| compound | space group | case | lab value | method | remark | result |
|---|---|---|---|---|---|---|
| ordered Al0.625Ga0.375As0.75Sb0.25 | Cm, #8 | - | - | hybrid DFT (HSE06) | - | theoretical minimum vertical band gap 1.075 eV |
| Sr2BiSbO6 | C2/m | - | - | SevenNet-l3i5 (machine-learned potential) | - | ΔHf -2.05 eV per atom |
| MoMnFeZn | F-43m | - | - | TM | - | N(E) within ~0.2 eV of EF 0.891 states/eV per atom; mean magnitude of the group velocity on the Fermi surface 1.733 10⁵ m/s; spin polarization near the Fermi level -86.02 %; largest local spin magnetic moment μ_spin 0.963 Bohr magnetons |
| A15 Nb3Pt | - | - | - | optPBE-vdW | - | N(E) within ~0.2 eV of EF 1.353 states/eV per atom |
| Ba3Be3As2PH3 | R3 | - | - | hybrid DFT (HSE06) | - | theoretical minimum vertical band gap 2.675 eV |
| intermetallic ZrTaTi6 | Amm2, #38 | - | - | r²SCAN+SOC | - | ΔHf 0.06 eV per atom |
| intermetallic HfWMn4 | F-43m, #216 | - | - | DFT (LDA) | - | N(E) within ~0.2 eV of EF 1.635 states/eV per atom |
| Sc3C2 (scandium carbide) | R-3m, #166 | - | - | MACE-MPA-0 (machine-learned potential) | without LO-TO splitting | ω_max(Γ) 538 cm⁻¹ |
| Ag2CdSiSe3Te | Cm, #8 | at 1.5 GPa | - | DFT (r2SCAN) | - | hole effective mass (harmonic mean over directions) 0.792 mₑ |
| Ti2Al2C3 (titanium aluminum carbide) | C2/m, #12 | - | - | WC | - | theoretical E_gap 0.00 eV |
| La2FeScSe6 (lanthanum iron scandium selenide) | Fm-3m, #225 | at 3 GPa | - | AM05 | - | N(E) within ~0.2 eV of EF 0.544 states/eV per atom; spin polarization near the Fermi level -82.19 %; largest local spin magnetic moment μ_spin 0.833 Bohr magnetons |
| zincblende MgTe | - | +1% biaxial strain in the (110) plane | - | PET-MAD-S 1.6 (machine-learned potential) | - | elastic strain energy 1.265 meV per atom; half-trace of the in-plane stress tensor (compression negative) 0.574 GPa |
| intermetallic InGa2 | I4/mmm, #139 | +1% biaxial strain in the (001) plane | - | PET-OMat-S (machine-learned potential) | - | volume 22.3 Å³/atom |
| CaFe2Si2 (calcium iron silicide) | I4/mmm, #139 | at 2 GPa | - | r²SCAN+SOC | - | magnetization M 0.80 μ_B/atom |
| intermetallic LuAu2Sn | Fm-3m, #225 | - | - | BEEF-vdW | - | theoretical E_gap 0.00 eV |
| GeSiO3 | P2/c, #13 | - | - | SCAN+rVV10 | doubtful: the cell isn't fully relaxed | volume 13.8 Å³/atom |
| CH3N3O2S | P-1, #2 | - | - | vdW-DF3-opt1 | - | theoretical minimum vertical band gap 4.344 eV |
| intermetallic Ru3Co2 | I4/mmm, #139 | - | - | PBEsol+DMFT | - | theoretical E_gap 0.00 eV |
| Ruddlesden–Popper Sr4Cr3O10 | - | -0.8% biaxial strain in the (001) plane | - | DFT (PBEsol) | not the ground state | magnetization M 0.35 μ_B/atom |
| Ba6MgPbO2 | Fm-3m | +1% biaxial strain in the (001) plane | - | MS0 | - | N(E) within ~0.2 eV of EF 0.883 states/eV per atom |
| intermetallic Au3Cu | I4/mmm, #139 | - | - | DFT (PBEsol) | - | N(E) within ~0.2 eV of EF 0.269 states/eV per atom; mean magnitude of the group velocity on the Fermi surface 11.39 10⁵ m/s; arithmetic mean of the Voigt and Reuss shear moduli 23.30 GPa; VRH Young's modulus 66.89 GPa; elastic constant C11 185.8 GPa; elastic constant C12 178.4 GPa |
| LaYAl2 | Fm-3m | - | - | DFT (PBEsol) | - | ΔHf -0.39 eV per atom |
| intermetallic VCoCd2 | P4/mmm, #123 | - | - | PBEsol+DMFT | - | highest long-lived on-site d-electron moment in the paramagnetic (PM) phase 3.354 Bohr magnetons; maximum short-time (τ = 0) d-shell moment 3.578 Bohr magnetons |
| β-Li3PO4 | Pmn2_1, #31 | -1% uniaxial strain along [100] | unstrained Li3PO4 (Pmn21): volume 9.72 Å³/atom (diffraction) | DFT (PBEsol) | - | volume 9.6 Å³/atom |